Computed values

ordered In$_{0.5}$Ga$_{0.5}$P [Pmn2$_{1}$], biaxially strained by -2.25% in the (001) plane; GGA-PBE; unit-cell edge length a: 3.953 angstrom; lattice parameter b: 7.944 angstrom; unit-cell edge length c: 5.845 angstrom
Cu$_{2}$BaAs$_{2}$ [I4/mmm], Al$_\text{Cu}$, 1 in every 10 substituted; GGA-PBE; near-Fermi-level density of states (DOS, window half-width ≈ 0.4 eV): 0.420 states/eV per atom
ordered Si$_{0.5}$Ge$_{0.5}$ (001) surface [C2/m], 20.1 Å slab, dangling bonds saturated with H; LDA (remark: doubtful: it includes the strain energy of another functional's geometry); surface energy γ relative to the bulk crystal and gas-phase H$_{2}$: 0.144 J m-2
NiPt$_{3}$Co$_{2}$ (100) surface [C2/m], slab thickness = 19.6 Å; GGA-PBEsol; mean nearest-neighbour distance: 2.565 angstrom; slab thickness d between the centres of the outermost atoms: 17.45 angstrom; closest atom–atom distance: 2.540 angstrom
orthorhombic germanium monoselenide, two-dimensional structure, 3L; rev-vdW-DF2; E$_{vac}$ − E$_{CBM}$: 3.81 eV; vs measured: GeSe (Pnma): electron affinity = 4.27 eV (ionisation energy less the band gap)
ordered Mn$_{3}$In$_{0.5}$Ga$_{0.5}$C [Fm$\bar{3}$m], neutral V$_\text{In}$, 40-site supercell, all Δμ = 0 relative to the elemental phases; GGA-PBEsol; defect formation enthalpy ΔH$_{f}$: 2.64 eV
PtGe$_{4}$ (101) surface [P4/nbm], slab thickness = 7.6 Å; rev-vdW-DF2; work function: 4.49 eV
AuLa [Cmcm]; vdW-DF; near-Fermi-level density of states (DOS, window half-width ≈ 0.2 eV): 0.822 states/eV per atom; mean Fermi velocity ⟨v$_{F}$⟩: 4.166 10⁵ m/s
TiWO5 [Pmn21], (100) surface, 7.6 Å film; GGA-PBEsol; surface energy γ: 0.53 J m-2
Al$_{4}$Ba [Immm], Rb$_\text{Ba}$, biaxial ε$_{∥}$ = -3% on (100), 11.1% Rb; GGA-PBE; near-Fermi-level density of states (DOS, window half-width ≈ 0.4 eV): 0.297 states/eV per atom
ZrTiO4 [P2/c], (001) surface, 5.2 Å film; HSEsol; theoretical band-gap energy: 4.66 eV; vs measured: bulk ZrTiO4 (alloy, Pbcn): band gap = 3.65 eV (diffuse reflectance at room temperature)
ordered CsCl$_{0.5}$Br$_{0.5}$ [R$\bar{3}$m]; r2SCAN+SOC (remark: doubtful: it includes the strain energy of another functional's geometry); ΔE$_{f}$: -2.18 eV/atom
ordered Hf$_{0.5}$Ti$_{0.5}$SnS$_{4}$ [C2/m], Br$_\text{S}$ (next to 1 Hf and 2 Sn), 1 in every 16 substituted; GGA-PBE; unit-cell edge length a: 12.53 angstrom; lattice parameter b: 7.581 angstrom; unit-cell edge length c: 7.201 angstrom; avg. dopant–NN distance (3 neighbors): 2.881 angstrom; volumetric strain based on volume per atom: 2.638 %
ordered Si$_{0.5}$Sn$_{0.5}$ [P1], P$_\text{Si}$ (site 4 of 4), 1 in every 16 substituted; PET-MAD-S 1.6 (machine-learned potential); ΔE$_{sub}$: 0.00 eV
CuAl [R$\bar{3}$m], neutral V$_\text{Cu}$, Al-rich environment, 32 atoms per supercell; GGA-PBEsol; defect formation enthalpy ΔH$_{f}$: 0.79 eV
ordered Cd$_{0.25}$Hg$_{0.75}$Te [P$\bar{4}$3m], As$_\text{Te}$, As doping level: 12.5%; HSEsol; theoretical HOMO-LUMO energy gap ΔE$_{HL}$: 0.000 eV
Mo$_{4}$W$_{3}$ [C2/m]; GGA-PBEsol; closest atom–atom distance: 2.712 angstrom
ordered Al$_{0.5}$In$_{0.5}$GaS$_{3}$ [R3]; RPBE; theoretical band-gap energy: 0.98 eV
nickel monosulfide (NiS) [P4$_{2}$/mmc], (101) facet, slab thickness = 14.2 Å; LDA; work function: 5.50 eV
Ni$_{2}$LaSi [R$\bar{3}$m]; GGA-PBEsol; mean atomic volume: 16.9 Å³ per atom; vs measured: volume = 17.63 Å³/atom (293 K, diffraction)
Co$_{3}$Ir (110) surface [Cmc2$_{1}$], slab thickness = 4.4 Å; PW91; magnetic moment: 1.69 Bohr magnetons per atom
ZnTe [P6422], (10-10) surface, 9.9 Å film; HSE06@PBE; E$_{vac}$ − E$_{CBM}$: 3.62 eV; vs measured: ZnTe (cubic, F-43m): electron affinity = 3.5 eV
ordered Sn$_{0.25}$Ge$_{0.75}$S$_{0.25}$Se$_{0.75}$ [R3m], two-dimensional structure, 1 ML; r2SCAN+rVV10 (remark: doubtful); work function: 5.31 eV
MgCd4STe4 [Cm], (010) surface, 9.1 Å film; GGA-PBE; E$_{vac}$ − E$_{CBM}$: 3.93 eV
AlIn$_{2}$N$_{3}$, thin (100)-oriented layer, ~10 Å thick, indexed on the ordered crystal's axes; GGA-PBEsol; E$_{vac}$ − E$_{CBM}$: 4.49 eV
SnCdGe$_{2}$O$_{7}$ [C2]; GGA-PBE; average nearest-neighbor distance around Ge (CN = 4): 1.774 angstrom
B1 indium(III) nitride (110) surface, slab thickness = 6.6 Å; PET-MAD-S 1.6 (machine-learned potential); surface energy γ: 1.73 J m-2
ordered SnS$_{1.25}$Te$_{0.75}$ [Cm]; revTPSS; near-Fermi-level density of states (DOS, window half-width ≈ 0.4 eV): 0.189 states/eV per atom
alpha-lead(II) fluoride (010) surface, slab thickness = 3.9 Å; r²SCAN; mean nearest-neighbour distance: 2.293 angstrom; slab thickness d between the centres of the outermost atoms: 2.108 angstrom; closest atom–atom distance: 2.249 angstrom
VAlC$_{2}$ [R3m]; GGA-PBEsol; unit-cell edge length a: 3.251 angstrom; unit-cell edge length c: 15.29 angstrom
SnPb$_{4}$Se$_{5}$ [C2/m]; GGA-PBEsol; unit-cell edge length a: 7.434 angstrom; lattice parameter b: 4.292 angstrom; unit-cell edge length c: 17.71 angstrom
W$_{4}$Ti (010) surface [Fmmm], slab thickness = 9.0 Å; GGA-PBEsol; near-Fermi-level density of states (DOS, window half-width ≈ 0.2 eV): 0.880 states/eV per atom